{"formula": "AuScO2", "sg": "P63/mmc, hexagonal", "xc": "PBE0+SOC", "cell volume per atom [Å³ per atom]": 13.8}
{"formula": "InSbTe3", "sg": "R3m, rhombohedral", "xc": "optB88-vdW", "cell volume per atom [Å³ per atom]": 33.4}
{"formula": "SrSiO3", "sg": "Pm-3m, cubic", "case": "-0.8% uniaxial strain along [110]", "xc": "PBEsol", "cell volume per atom [Å³ per atom]": 9.7, "experimental value": "unstrained SrSiO3 (C2/c): volume = 14.92 Å³/atom (293 K, diffraction)"}
{"formula": "InSr2Ba", "sg": "I4/mmm, tetragonal", "xc": "HSE06", "cell volume per atom [Å³ per atom]": 47.8}
{"formula": "Rh3ScC", "sg": "Pm-3m, cubic", "xc": "PBEsol", "cell volume per atom [Å³ per atom]": 13.2}
{"formula": "NiCo3V2", "sg": "Cmmm, orthorhombic", "xc": "r2SCAN+rVV10", "cell volume per atom [Å³ per atom]": 10.8}
{"formula": "ordered Na2Se0.5S0.5", "sg": "P4/mmm, tetragonal", "xc": "PET-OMat-S (machine-learned potential)", "cell volume per atom [Å³ per atom]": 25.2}
{"formula": "BaS3", "sg": "Aea2", "case": "-2.4% uniaxial strain along [010]", "xc": "PBEsol", "cell volume per atom [Å³ per atom]": 27.1, "experimental value": "unstrained BaS3 (P21212): volume = 24.16 Å³/atom (diffraction)"}
{"formula": "Co2YP2", "sg": "I4/mmm, tetragonal", "case": "-2.4% biaxial strain in the (100) plane", "xc": "SevenNet-l3i5 (machine-learned potential)", "cell volume per atom [Å³ per atom]": 13.5}
{"formula": "Zn2FeY3", "sg": "P4/mmm, tetragonal", "xc": "HSE06", "remark": "doubtful: the cell isn't fully relaxed", "cell volume per atom [Å³ per atom]": 23.1}
{"formula": "ordered PbSnTe0.5S0.5Se", "sg": "Pm, monoclinic", "xc": "HSE06", "cell volume per atom [Å³ per atom]": 29.8}
{"formula": "ordered K0.5Na0.5AgTe", "sg": "P-3m1, trigonal", "xc": "MACE-MPA-0 (machine-learned potential)", "cell volume per atom [Å³ per atom]": 29.2}